First-principles data

We ran PBEsol+SOC on Na3PuO4 (Fmmm) and found that its largest spin moment on one atom is 2.825 μB and its largest orbital moment on one atom, in size is 1.656 μB.
We ran r²SCAN on Mg2SiO4 (P-3m1) and found that its volume is 10.4 Å³/atom. Experimentally, Mg2SiO4 (Pnma) has a volume of 10.37 Å³/atom (diffraction).
When CrCo8 (I4/mmm) (+2.4% uniaxial strain along [100]) is calculated with MEAM (force field), the energy relative to the unstrained cell is 3.943 meV/atom and the uniaxial stress, positive in tension is 4.651 GPa.
We ran OFR2 on ScNbInC (P-3m1) and found that its formation energy is -0.61 eV/atom.
When Al3NiCu2 (P4mm) is calculated with LDA (remark: doubtful: it includes the strain energy of another functional's geometry), the formation energy is -0.34 eV/atom.
When Sr2Ir (Fm-3m) is calculated with r²SCAN, the lattice constant a is 7.225 Å, the density is 6.472 g/cm³, the mean distance to the nearest neighbour is 3.128 Å and the shortest distance from Ir to another atom is 3.128 Å.
When SrAu2SiS4 (I222) is calculated with GGA-PBEsol, the formation energy is -0.82 eV/atom.
When W2N3Br3 (Pm) is calculated with r²SCAN+rVV10, the calculated band gap is 0.00 eV.
We ran HISS on C6H4ClNO2 (P-1) (under 1.5 GPa pressure) and found that its calculated smallest direct gap is 4.928 eV and its hole mass (harmonic mean over directions) is 6.559 m_e.
When Hf3RuRh2 (P4/mmm) is calculated with r²SCAN+rVV10, the density of states within about 0.2 eV of the Fermi level is 0.691 states/eV per atom.
When Au8Zn2Al (C2/m) ((100) biaxial strain, ε = -2%) is calculated with HSE06, the volume is 16.6 Å³/atom.
We ran optB88-vdW on Re2MoTe6 (C2/m) (under 4 GPa pressure) and found that its density of states within about 0.2 eV of the Fermi level is 0.526 states/eV per atom.